Calculations on Li2AgInCl6 in #146 with rSCAN (remark: doubtful: it includes the strain energy of another functional's geometry) yield an enthalpy of formation of -1.5 eV atom⁻¹. With rMS-RPBEl, we obtain for TeO3 in #167 (+1.6% isotropic strain within the (10-10) plane) a calculated minimum direct energy gap of 1.217 eV. Calculations on Be3Hg5S6Se2 in #156 with HSE06 yield a calculated bandgap energy of 0.3 eV. Experiment gives In (I4/mmm) a volume of 25.49 Å³/atom (diffraction). With r2SCAN+SOC, we obtain for In in I4/mmm a mean atomic volume of 26 Å³ per atom. Calculations on Ag2AuGaF6 in #12 with HSE06 (remark: without LO-TO splitting) yield a maximum zone-center phonon frequency (no LO-TO splitting) of 563 cm^-1. With HSE12s, we obtain for LuIr in #194 (+1.2% axial strain in the [0001] direction) a calculated bandgap energy of 0.0 eV. With LDA, we obtain for HfMoN2 in #51 a calculated bandgap energy of 0.0 eV. Calculations on Ag2SbAlSe4 in #82 with r2SCAN (remark: without LO-TO splitting) yield a maximum zone-center phonon frequency (no LO-TO splitting) of 331 cm^-1. With r2SCAN, we obtain for Ga3Sb3Te4Se2 in #2 a minimum optical phonon frequency ω_min at the Γ point (imaginary modes negative) of -61.94 cm^-1. Calculations on Ge6SSeTe4 in #156 ((0001) in-plane biaxial strain of -3%, no out-of-plane cell relaxation) with rVV10 yield a minimum optical phonon frequency ω_min at the Γ point (imaginary modes negative) of 33.24 cm^-1. With HSEsol+SOC, we obtain for BaRuNiAs2 in #119 a mean atomic volume of 20 Å³ per atom. Calculations on BaPdSnSi2 in I4mm with MACE-MPA-0 (machine-learned potential) (remark: without LO-TO splitting) yield a maximum zone-center phonon frequency (no LO-TO splitting) of 260 cm^-1. With HSE06, we obtain for AgInGeO4 in #82 (remark: doubtful) a directionally averaged hole effective mass (harmonic mean) of 3.302 m_0. With optPBE-vdW, we obtain for CaPtAu2 in P4/mmm (remark: without LO-TO splitting) a maximum zone-center phonon frequency (no LO-TO splitting) of 231 cm^-1. Calculations on NaLiCdO2 in #12 with r2SCAN yield a lattice parameter along the a axis of 11.56 Å, a b-axis lattice constant of 3.377 Å, a length of lattice vector c of 6.632 Å, a density ρ of 4.509 g/cm3, an average nearest-neighbor distance of 2.045 Å and a conventional-cell β of 97.49 °. Calculations on MgSiO3 in #161 (at 6 GPa) with r2SCAN yield a volumetric strain of -2.304 %. Calculations on ordered BaMgTe0.5Se1.5 in #6 with LDA yield a mean atomic volume of 28 Å³ per atom. In experiments on MoP (P-6m2), the highest zone-centre phonon is 409 cm⁻¹ (single crystal, Raman at room temperature). With PBEsol, we obtain for MoP in #109 (remark: without LO-TO splitting) a maximum zone-center phonon frequency (no LO-TO splitting) of 439 cm^-1. Calculations on BeS in #164 (-1% isotropic strain within the (0001) plane) with HSE06+D3 (remark: without LO-TO splitting) yield a maximum zone-center phonon frequency (no LO-TO splitting) of 632 cm^-1. With HSE12s, we obtain for Zr3S4Te2 in #156 (-2% isotropic strain within the (0001) plane) an electronic density of states near the Fermi level (within about 0.2 eV) of 0.199 states/eV per atom. Calculations on Sn2Zn3SeTe4 in R-3m with r2SCAN+rVV10 (remark: doubtful) yield an electronic density of states near the Fermi level (within about 0.2 eV) of 0.174 states/eV per atom. With HSE06, we obtain for WPd3 in I4/mmm (at 2.5 GPa) (remark: without LO-TO splitting) a maximum zone-center phonon frequency (no LO-TO splitting) of 237 cm^-1. With AFQMC, we obtain for Al2CO in #115 a cohesive energy of 5.799 eV atom⁻¹. With rev-vdW-DF2, we obtain for NbWSiC3 in #156 (remark: without LO-TO splitting) a maximum zone-center phonon frequency (no LO-TO splitting) of 733 cm^-1.